HSE06 predicts that a substitutional N impurity at the O site (NO) (3-fold site) in Sr2InSbO6 (C2/m) (1 in every 18 substituted) has a calculated width of the largest electronic gap close to EF of 2.384 eV, a calculated electronic gap between occupied and empty levels of 2.384 eV, a cell spin magnetic moment of 1 μB and a maximum local spin moment of 0.723 μB. In the lab, Sr2InSbO6 (P21/c) shows an optical gap of 4.0 eV (roughly, leaving aside a weak absorption at lower energies, at room temperature, by diffuse reflectance, on a powder).
r2SCAN+rVV10 predicts that a neutral Ti-on-Co antisite (TiCo) (site 4 of 4) in TiTa2NbCo8 (Pmm2) (supercell size: 24 atoms) (remark: doubtful) has a N(E) within ~0.4 eV of EF of 1.097 states/eV per atom, an electron spin polarization in an energy window around EF of -3.54 %, a cell spin magnetic moment of 20.12 μB and a maximum local spin moment of 1.578 μB.